DFT results

Calculations on cubic BiK₃O₃ (I-43m) with HSE06 yield a calculated least direct gap of 4.11 eV, a calculated band gap with spin-orbit coupling of 3.94 eV, a density of 4.01 g/cm³ and an energy above competing phases of -94 meV/atom.
With r2SCAN, we obtain for a (102)-oriented tetragonal Au₃Ga₄K surface (P4/mmm) a surface energy of 0.57 J/m².
Calculations on YAlSi2 (P-3m1) with r2SCAN yield a formation energy of -0.49 eV per atom.
With r2SCAN, we obtain for hydrogen at an interstitial site in hexagonal MgPdTb (P-62m) (remark: 4f moments left out) a binding energy of one added H atom of 0.42 eV, a volume that one added H atom takes up of 3.2 Å³ and a change of the cell's net moment with one H atom added of 0.00 μB.
Calculations on tetragonal Hf₃Os₂Tl (P4/mmm) with r2SCAN yield a shear modulus of 70.5 GPa and a Young's modulus of 181 GPa.
With r2SCAN+rVV10, we obtain for tetragonal Be₃MgTe₆Zn₂ (I-42d) a magnetic moment of 0.00 μB per atom.
With r2SCAN, we obtain for LuScPd (P-62m) a shear modulus of 21 GPa and a Young's modulus of 58 GPa.
With r2SCAN+rVV10, we obtain for rhombohedral Al₃C₃Nd (R3m) a volume of 13.2 Å³ per atom.
Calculations on a (101) slab of tetragonal zirconium diantimonide (ZrSb₂) (I4/mcm) with PBEsol yield a surface energy of 1.05 J/m².
Calculations on trigonal KP₄YZn₄ (P-3m1) with r2SCAN+rVV10 yield a formation energy of -0.73 eV per atom.
With r2SCAN, we obtain for a (210)-oriented cubic Ba₂BiO₆Sc surface (Fm-3m) a surface energy of 1.07 J/m².
Calculations on triclinic Cu₆MnO₃₂PbW₈ (P1) with r2SCAN+U yield a density of 7.93 g/cm³ and an energy above competing phases of 31 meV/atom.
Calculations on rhombohedral lanthanum lutetium oxide (LaLuO₃) (R-3) (site: La1) with PBEsol ΔSCF, scaled to measurement yield an estimated energy of Ce³⁺'s lowest 4f-5d absorption of 1.44 eV.
Calculations on the (01-15) surface of Ba3Si2Te6 (R-3c) with r2SCAN yield a surface energy of 0.30 J/m².
Calculations on tetragonal O₄PtZn₂ (P4₁22) with HSE06 yield a calculated least direct gap of 3.57 eV, a calculated band gap with spin-orbit coupling of 3.51 eV, a density of 8.31 g/cm³ and an energy above competing phases of -34 meV/atom.
With HSE06, we obtain for orthorhombic BeGeN₂ (Pmc2₁) a calculated least direct gap of 4.86 eV, a calculated band gap with spin-orbit coupling of 4.86 eV, a density of 4.99 g/cm³ and an energy above competing phases of -152 meV/atom. When it is measured, the band gap is 4.9 eV (powder, diffuse reflectance).
With r2SCAN, we obtain for the (221) surface of Zr2MoSi2 (P4/mbm) a surface energy of 2.29 J/m².
With r2SCAN, we obtain for a (111)-oriented cubic Mg₃Pd₂₀Si₆ surface (F-43m) (remark: on the MgPd6 side of (111), with the saddle 0.18 eV below the gas) a barrier to splitting gaseous H2 in r2SCAN of 0 eV.
Calculations on orthorhombic AsO₅Sb (Pnma) with r2SCAN+rVV10 yield a density of 5.07 g/cm³, an energy above competing phases of 19 meV/atom and a cohesive energy of 4.29 eV/atom.
With r2SCAN+rVV10, we obtain for monoclinic Al₁₁O₁₈Rb₃ (C2/m) a bulk modulus of 105 GPa.
Calculations on tetragonal BaCaCl₂H₄Sr (P4/nmm) with HSE06 yield a calculated least direct gap of 2.68 eV and a calculated band gap with spin-orbit coupling of 2.58 eV.
Calculations on Li3CuO2 (I-42d) with r2SCAN yield a volume of 8.8 Å³ per atom.
With r2SCAN+rVV10, we obtain for the (0001) surface of In2CrTe4 (P-3m1) a surface energy of 0.13 J/m².
With r2SCAN, we obtain for rhombohedral B₂Ba₂CaN₄ (R-3m) (gap: HSE06, wavelength: 589, thickness: 500) a calculated Kane energy of the transition across the least direct gap of 0.00 eV.